Computed values

formula  space group  system  experiment  functional  remark  result
barium strontium hafnium oxide (Ba$_{2}$SrHf$_{3}$O$_{9}$)  No. 123  -  -  DFT-r2SCAN  -  θ$_{D}$ from elastic constants 497.2 K
cadmium zinc tin oxide (CdZn$_{3}$Sn$_{2}$O$_{8}$)  No. 44  -  -  DFT-PBEsol  -  computed direct band gap 0.662 eV
aluminum monosulfide  -  atomically thin sheet  -  DFT-r2SCAN  -  electron affinity 3.9 eV
TaNb3C4  Pmm2  +2.4% biaxial strain in the (100) plane  -  DFT-PBEsol  -  a-axis lattice constant 3.077 Å; unit cell dimension b 10.93 Å; c lattice constant 5.536 Å; crystal density 9.055 g/cm^3; nearest-neighbor distance averaged over all atoms 2.228 Å; minimum distance from Nb to its nearest neighbors 2.196 Å
Sn$_{3}$S$_{4}$Se$_{2}$  No. 164  -  -  PBE+D3(BJ)  -  E$_{f}$ -0.5 eV per atom
titanium tantalum niobium nitride (Ti$_{2}$TaNb$_{3}$N$_{6}$)  No. 8  ε$_{biax}$ = -2.4% in the (100) plane  -  DFT-PBE  -  average volume per atom 10 Å^3/atom
ordered Ta$_{0.25}$Nb$_{0.75}$O$_{2}$  No. 65  -0.5% strain applied along the [001] axis  -  DFT-PBEsol  -  average volume per atom 12 Å^3/atom
W$_{3}$MoS$_{2}$Se$_{6}$  No. 156  +1.2% strain applied along the [11$\bar{2}$0] axis  -  PET-OMat-S+D3(BJ) (machine-learned potential)  -  strain energy E$_{s}$ 1.524 meV per atom; axial stress under uniaxial loading (tensile positive) 2.087 GPa
barium iron indium oxide (Ba$_{4}$Fe$_{2}$In$_{2}$O$_{9}$)  No. 69  -  -  PBE+U  -  average volume per atom 18 Å^3/atom
body-centered cubic niobium  -  -  C44 28.7 GPa (single crystal, 300 K), Poisson's ratio 0.39 (bcc), longitudinal speed of sound 5068 m/s (293 K), transverse speed of sound 2100 m/s (bcc), Debye temperature 275 K (compiled low-temperature limit)  DFT-PBE  -  elastic stiffness constant C$_{44}$ 16.94 GPa; isotropic Poisson ratio (VRH) 0.423; longitudinal wave speed c$_{L}$ in a polycrystal 4.918 km s⁻¹; polycrystalline transverse sound velocity 1.796 km s⁻¹; θ$_{D}$ from elastic constants 231.6 K
bismuth vanadate  No. 65  cell parameters taken from BiNbO$_{4}$  unstrained BiVO4 (C2/c): highest zone-centre phonon 831 cm⁻¹ (295 K, Raman scattering)  DFT-PBE  without LO-TO splitting  highest-frequency Γ mode without LO–TO splitting 599 1/cm
cadmium indium aluminum oxide (CdInAlO$_{4}$)  No. 160  ε$_{biax}$ = -0.8% in the (11$\bar{2}$0) plane  -  revPBE+D3  doubtful  hole conductivity effective mass (directional harmonic mean) 2.826 m0
1T-TiSe2  P-3m1  -  -  r2SCAN+rVV10  -  density of states N(E) averaged over approximately E$_{F}$ ± 0.2 eV 0.245 states/eV per atom; avg. Fermi velocity v$_{F}$ 3.940 10⁵ m/s
ordered ZnSe$_{0.8}$Te$_{0.2}$  No. 44  -  -  DFT-PBEsol  -  E$_{f}$ -0.6 eV per atom
ruthenium cobalt nickel silicide (RuCoNiSi$_{6}$)  No. 156  +2% [1$\bar{1}$00] uniaxial strain, lateral dimensions fixed  -  DFT-PBEsol  -  nearest-neighbor distance averaged over all atoms 2.328 Å; minimum distance from Co to its nearest neighbors 2.267 Å; maximum first-shell Co–neighbour separation r$_{max}$ 2.376 Å
lead titanium ruthenium oxide (Pb$_{2}$TiRuO$_{6}$)  No. 87  -  -  DFT-PBE  doubtful  DOS(E$_{F}$) 0.261 states/eV per atom